Calculated properties

- MgHfZr2N4 (No. 194): r2SCAN formation energy -1.77 eV per atom
- CrTeO6 (P21), no spin: r2SCAN+rVV10 formation energy -1.32 eV per atom
- wurtzite MgSe (No. 186): r2SCAN formation energy -1.47 eV per atom; vs experimental value: MgSe (phase not stated): formation enthalpy = -272.9 kJ/mol
- RbNb2O4 (No. 38): r2SCAN formation energy -2.57 eV per atom
- Ce4C3N (Pm-3m): r2SCAN formation energy -0.58 eV per atom
- Ba4Zn3Ge20 (No. 223): r2SCAN formation energy -0.33 eV per atom
- Zr5CTe3 (No. 62): r2SCAN formation energy -0.88 eV per atom
- Ca3MgS4 (Pm-3m): r2SCAN+rVV10 formation energy -2.24 eV per atom
- LaFe9Si4 (I4/mcm): r2SCAN formation energy -0.29 eV per atom
- Li2MgCl4 (No. 91): r2SCAN+rVV10 formation energy -2.17 eV per atom
- O3-NaTiO2: LDA formation energy -2.79 eV per atom
- BaUO4 (No. 57): r2SCANh formation energy -3.50 eV per atom; vs experimental value: formation enthalpy = -1994 kJ/mol (compiled experimental value)